First-principles data

With HSE06, we obtain for ordered Sr₀.₅Ba₀.₅O₂ (C2/m) a calculated band-gap energy of 4.08 eV.
In experiments on unstrained C6H7N3O3 (P21/c), the volume is 9.46 Å³/atom (173 K, diffraction). With rVV10, we obtain for C₆H₇N₃O₃ (P2₁/c) (+0.8% equibiaxial strain in (001)) a V/N of 9.0 A^3/atom.
With HSE03, we obtain for HfTiZr₂O₂ (P1) (at p = 4.5 GPa) a calculated band-gap energy of 0.00 eV.
With PBEsol, we obtain for MgHg₂Be₂Te₅ (R3m) a V/N of 29.2 A^3/atom.